Al4 Au1 Ca2 Pt5 (space group Cmmm) by PET-OMAD-S (machine-learned potential) => formation energy per atom -0.93 eV atom⁻¹
PdTe3Se2 (space group P2/m) by DFT (r2SCAN) => formation energy per atom -0.15 eV atom⁻¹
ordered Ga₀.₅Al₀.₅N (space group P4/mmm), under biaxial strain of -1% in the (100) plane by PBEsol on HSE06 bands+SOC => isotropically averaged electron mobility μe at 300 K 1060 cm²/Vs, electron mobility (strain-plane average, 300 K) 1116 cm²/Vs, out-of-plane electron mobility at 300 K under in-plane strain 950.0 cm²/Vs, one-third of the trace of the hole mobility tensor at 300 K 80.58 cm²/Vs, mean in-plane hole mobility at 300 K (plane of strain) 101.1 cm²/Vs, mobility of holes along the normal to the strained plane at T = 300 K 39.50 cm²/Vs; vs lab value: Ga0.5Al0.5N (alloy, P63mc): electron mobility 33.6 cm²/(V s) (film, doped, 1.4e+18 carriers per cm³, 295 K, Hall mobility, van der Pauw Hall effect); Ga0.5Al0.5N (alloy, wurtzite, P63mc): hole mobility 2.7 cm²/(V s) (film, 2.2e+17 carriers per cm³, p-type, Mg-doped, on AlN/sapphire template)
Cl1 H2 Hg1 N1 (space group Pmma), uniaxial strain ε = +1% along [010] by DFT-LDA (remark: without LO-TO splitting) => highest optical phonon frequency at Γ 3113 cm-1
Be6ZnS2Se5 (space group R3m) by DFT (PBEsol) => reciprocal of the direction-averaged inverse hole effective mass 0.458 m_e, G_Hill 50.21 GPa, polycrystalline Young's modulus (Hill) 124.7 GPa, elastic constant C11 152.9 GPa, elastic constant C12 45.79 GPa
hcp iridium (space group P6₃/mmc), under biaxial strain of +2.4% in the (112̄0) plane by OFR2 => density of states within about 0.2 eV of the Fermi energy 1.249 states/eV per atom, average Fermi velocity 5.150 10⁵ m/s, strain energy 34.23 meV per atom, mean in-plane normal stress in the tension-positive convention 15.69 GPa
C6Br4O6Ru2 (space group C2/m) by r2SCAN-L => theoretical electronic band gap 2.36 eV
CsAuS (space group Cmcm) by r2SCAN+rVV10 => cell volume per atom 32.3 Å^3/atom
O4 S3 Sc4 (space group Amm2) by DFT (PBEsol) => frequency of the lowest Γ-point optical mode (negative values denote imaginary frequencies) 89.53 cm-1, ⟨ε∞⟩ 8.216, long-wavelength index of refraction (isotropic average) 2.866
CdBiO2I (space group I4mm) by hybrid DFT (HSE06) => theoretical electronic band gap 2.39 eV; vs lab value: CdBiO2I (alloy, I4/mmm): band gap 2.52 eV (nanostructure, optical absorption edge)
Mg2HgSTe2 (space group Imm2) by MACE-MPA-0 (machine-learned potential) => formation energy per atom -0.71 eV atom⁻¹
Mg2 Pt1 Si1 Sr1 (space group I4mm) by DFT (r2SCAN) => calculated density 5.390 g/cm^3, average nearest-neighbor distance ⟨dNN⟩ 2.707 Å, lattice constant a 4.455 Å, length of lattice vector c 11.16 Å, mean distance between the magnesium site and the 8 closest atoms 2.947 Å
NaGaSiO4 (space group I-4) by hybrid DFT (HSE06) (remark: doubtful) => reciprocal of the direction-averaged inverse hole effective mass 2.841 m_e
cubic ceric oxide by PBEsol+D4 => frequency of the lowest Γ-point optical mode (negative values denote imaginary frequencies) 283.8 cm-1, ⟨ε∞⟩ 7.728, long-wavelength index of refraction (isotropic average) 2.780, double refraction (ne − no) 0.000; vs lab value: electronic permittivity 5.31 (fluorite), refractive index 2.2 (cubic, at 5000 nm)
C2 Sc3 (space group P3̄m1) by OFR2 => cell volume per atom 16.3 Å^3/atom
Ir1 Mo2 Rh1 (space group P4/mmm) by r2SCAN-L => theoretical electronic band gap 0.00 eV
Hf3 Si2 (space group P4/mbm), under biaxial strain of +1% in the (001) plane by hybrid DFT (HSE06) => density of states within about 0.2 eV of the Fermi energy 0.511 states/eV per atom, strain energy 3.350 meV per atom, mean in-plane normal stress in the tension-positive convention 2.769 GPa
Hf3ZrCN3 (space group Pmm2) by DFT (PBEsol) => cell volume per atom 11.7 Å^3/atom
Mg1 S2 Se2 Sn3 (space group R3̄m) by DFT (PBEsol) => theoretical electronic band gap 0.00 eV
ordered Ta₀.₅Nb₀.₅AsP (space group P1) by hybrid DFT (HSE06) => ΔH_mix relative to TaNbAs₄ (Cm) and TaNbP₄ (Cm) 20.34 meV per atom
ordered Zn₀.₇₅Hg₀.₂₅Se (space group Amm2) by hybrid DFT (HSE06) => theoretical electronic band gap 1.55 eV
Ge2 Pb3 Si2 Sn1 (space group C2) by LAK (remark: doubtful: it includes the strain energy of another functional's geometry) => formation energy per atom 0.26 eV atom⁻¹
Ga2 Rh1 Ru1 (space group Fm3̄m) by CHGNet 0.3.0 (machine-learned potential) => cell volume per atom 14.0 Å^3/atom
magnesium monosulfide (space group P4₂/mnm) by G0W0+BSE => 589 nm refractive index with excitonic contributions included 2.029; vs lab value: MgS (Fm-3m): refractive index 2.271 (at 589 nm, 298 K)